DFT results

Formula & Space group & System & expt. & Functional & Result \\
\hline
gallium(II) sulfide & R3m, #160 & -1.5% biaxial strain in the (0001) plane & unstrained GaS (P63/mmc): smallest direct gap 2.92 eV (modulated reflectance at room temperature) & LDA & calculated smallest direct gap 1.934 eV \\
HfRuCoGa & F$\bar{4}$3m, #216 & - & - & HSE06 & longitudinal speed of sound in a polycrystal 5.573 km/s; transverse speed of sound in a polycrystal 3.191 km/s; elastic Debye temperature 435.4 K \\
scandium monotelluride & P6$_{3}$/mmc, #194 & at 3 GPa & - & PET-OMat-S (machine-learned potential) & lowest optical phonon at the zone centre (negative if imaginary) 78.37 cm⁻¹ \\
BaZn$_{2}$O$_{3}$ & Immm, #71 & - & - & HSE06 & volume 13.4 Å³ per atom \\
ScIrPdIn & I$\bar{4}$m2, #119 & - & - & optB88-vdW & density of states within about 0.2 eV of the Fermi level 0.442 states/eV per atom; mean Fermi velocity 5.361 10⁵ m/s \\
Y$_{2}$Si$_{2}$Se$_{7}$ & C2/m, #12 & - & - & SevenNet-l3i5 (machine-learned potential) & formation energy -0.92 eV per atom \\
Nb$_{4}$Ru$_{3}$Mo$_{2}$ & P$\bar{3}$m1, #164 & - & - & PBEsol & volume 15.6 Å³ per atom \\
Sn$_{4}$S$_{2}$Se$_{5}$Te & P3m1, #156 & - & - & LDA (VWN) & density of states within about 0.4 eV of the Fermi level 0.185 states/eV per atom \\